Al4In2N3P3 (P3m1, trigonal), constrained to the In2Al4N3As3 lattice; HSE06; near-Fermi-level density of states (DOS, window half-width ≈ 0.4 eV): 0.032 states/eV per atom
Ir2NiOsTa2Zn2 (C222, orthorhombic), external pressure of 5 GPa; MVS; near-Fermi-level density of states (DOS, window half-width ≈ 0.4 eV): 0.396 states/eV per atom
LaLu2O4 (Cmcm); r2SCAN-L; near-Fermi-level density of states (DOS, window half-width ≈ 0.4 eV): 0.214 states/eV per atom
Fe15Pt (Pm-3m, cubic); OFR2; near-Fermi-level density of states (DOS, window half-width ≈ 0.4 eV): 0.817 states/eV per atom; spin polarization near the Fermi level: 12.62 %; highest spin magnetic moment among all atomic sites: 2.503 μB
AlLa2 (Pnma, orthorhombic); mBEEF; near-Fermi-level density of states (DOS, window half-width ≈ 0.4 eV): 0.851 states/eV per atom
Fe6Ge4Zr (R-3m, rhombohedral), parallel spins; LDA; near-Fermi-level density of states (DOS, window half-width ≈ 0.4 eV): 1.099 states/eV per atom; spin polarization near the Fermi level: -44.14 %; highest spin magnetic moment among all atomic sites: 1.526 μB
AlCoO6Sr (P-31c, trigonal), constrained to the SrCoGaO6 lattice; r2SCAN (remark: doubtful: two programs disagree under PBEsol); near-Fermi-level density of states (DOS, window half-width ≈ 0.4 eV): 0.494 states/eV per atom; spin polarization near the Fermi level: -99.79 %; highest spin magnetic moment among all atomic sites: 1.407 μB
Co2Ge3Zr (I4/mmm, tetragonal), ε_biax = -3% in the (001) plane; vdW-DF-cx; near-Fermi-level density of states (DOS, window half-width ≈ 0.4 eV): 0.685 states/eV per atom
Sc6Zn5Al (Cmmm); LDA; near-Fermi-level density of states (DOS, window half-width ≈ 0.4 eV): 0.792 states/eV per atom
Ba3Bi2O7 (I4/mmm, tetragonal); LDA; near-Fermi-level density of states (DOS, window half-width ≈ 0.4 eV): 0.142 states/eV per atom
N2O2Se3 (C2/c, monoclinic); vdW-DF2 (remark: doubtful); near-Fermi-level density of states (DOS, window half-width ≈ 0.4 eV): 0.123 states/eV per atom
GePu3 (P4mm, tetragonal); PBEsol; near-Fermi-level density of states (DOS, window half-width ≈ 0.4 eV): 2.892 states/eV per atom; Voigt–Reuss–Hill shear modulus: 41.34 GPa; E_Hill: 103.1 GPa; C11: 106.2 GPa; C12: 70.24 GPa; C13: 44.44 GPa
AlPd2Sn (P21/c, monoclinic); BLYP; near-Fermi-level density of states (DOS, window half-width ≈ 0.4 eV): 0.294 states/eV per atom
Al6AuCuLa6Si4 (P-62m, hexagonal), +4.5% biaxial (0001) strain at constant perpendicular cell length; PBEsol; near-Fermi-level density of states (DOS, window half-width ≈ 0.4 eV): 0.497 states/eV per atom; strain energy: 41.34 meV/atom; avg. in-plane stress (+ = tension): 6.100 GPa
Li2PS2SbSe2 (Pm, monoclinic), constrained to the Li2Se2AsPS2 lattice; WC; near-Fermi-level density of states (DOS, window half-width ≈ 0.4 eV): 0.065 states/eV per atom
Sc3P2Bi (P63/mmc), -3% uniaxial strain along [0001]; PBEsol (remark: doubtful: the average over energy may be far from the value at the Fermi level itself, and can even change the other way); near-Fermi-level density of states (DOS, window half-width ≈ 0.4 eV): 0.389 states/eV per atom
Fe11Si5 (Pm-3m, cubic); PBEsol; near-Fermi-level density of states (DOS, window half-width ≈ 0.4 eV): 0.775 states/eV per atom; spin polarization near the Fermi level: 39.89 %; Voigt–Reuss–Hill shear modulus: 126.6 GPa; E_Hill: 326.7 GPa; C11: 371.3 GPa; C12: 204.1 GPa
Cu14GeMn (P4/mmm, tetragonal); LDA; near-Fermi-level density of states (DOS, window half-width ≈ 0.4 eV): 0.383 states/eV per atom; spin polarization near the Fermi level: -18.41 %; highest spin magnetic moment among all atomic sites: 3.680 μB
WNb3S4Se2Te2 (P3m1); rev-vdW-DF2; near-Fermi-level density of states (DOS, window half-width ≈ 0.4 eV): 0.695 states/eV per atom
Ca3CdNi8 (R3m, rhombohedral), external pressure of 5 GPa; PBEsol; near-Fermi-level density of states (DOS, window half-width ≈ 0.4 eV): 0.865 states/eV per atom
Ge2Hf2Pd4Si2Zr (Immm, orthorhombic), constrained to the Hf2ZrNi4Ge2Si2 lattice; HSE06; near-Fermi-level density of states (DOS, window half-width ≈ 0.4 eV): 0.169 states/eV per atom
BaLuO8P2 (P-3m1, trigonal), external pressure of 4 GPa; PBEsol; near-Fermi-level density of states (DOS, window half-width ≈ 0.4 eV): 0.731 states/eV per atom
Al3CuLiNiZr3 (P-62c, hexagonal), external pressure of 3 GPa; optB88-vdW; near-Fermi-level density of states (DOS, window half-width ≈ 0.4 eV): 0.625 states/eV per atom
Au3Co2Fe2Pd5 (Cm, monoclinic); HISS; near-Fermi-level density of states (DOS, window half-width ≈ 0.4 eV): 0.228 states/eV per atom; spin polarization near the Fermi level: -18.26 %; highest spin magnetic moment among all atomic sites: 3.546 μB
Ga2GeIr4PbSr4 (I4mm, tetragonal); LDA; near-Fermi-level density of states (DOS, window half-width ≈ 0.4 eV): 0.511 states/eV per atom
Pb4Te7Zn3 (R3m, rhombohedral); r2SCAN; near-Fermi-level density of states (DOS, window half-width ≈ 0.4 eV): 0.131 states/eV per atom
AgNi (Pmma, orthorhombic), ↑↓↑↓ spin stacking of (010) planes; TM; near-Fermi-level density of states (DOS, window half-width ≈ 0.4 eV): 1.671 states/eV per atom; highest spin magnetic moment among all atomic sites: 0.001 μB
NbSi4Ti (C2/m, monoclinic); WC; near-Fermi-level density of states (DOS, window half-width ≈ 0.4 eV): 0.425 states/eV per atom
MnPt9Ta2 (P4/mmm, tetragonal), constrained to the Zr2MnPt9 lattice; AM05; near-Fermi-level density of states (DOS, window half-width ≈ 0.4 eV): 0.417 states/eV per atom; spin polarization near the Fermi level: -2.04 %; highest spin magnetic moment among all atomic sites: 4.084 μB
GaBiS2 (C2/c); LDA; near-Fermi-level density of states (DOS, window half-width ≈ 0.4 eV): 0.113 states/eV per atom
As2In6N3P (P3m1, trigonal), 17% unlike-species pairs, P3m1 ordering; r2SCAN; near-Fermi-level density of states (DOS, window half-width ≈ 0.4 eV): 0.101 states/eV per atom; relative energy vs. the P3m1 ordering with 33% heteroatomic pairs: -13.29 meV/atom
Rh2Si2U (I4/mmm, tetragonal); HISS; near-Fermi-level density of states (DOS, window half-width ≈ 0.4 eV): 0.291 states/eV per atom; highest spin magnetic moment among all atomic sites: 1.984 μB [measured: ordered moment = 1.96 μB (powder, for U, 4.2 K, neutron diffraction)]